First-principles data

| compound | space group | case | functional | result | experiment |
|---|---|---|---|---|---|
| tetragonal AuSn3(110) surface | P4/mmm | 8.4 Å thick layer | LDA | DOS within ~0.2 eV of EF 0.674 states/eV per atom | - |
| cubic boron monophosphide(110) surface | - | 8.0 Å thick layer | HSE06 | calculated smallest direct gap 2.033 eV | BP (F-43m): smallest direct gap 4.25 eV (film, photo- and electroreflectance) |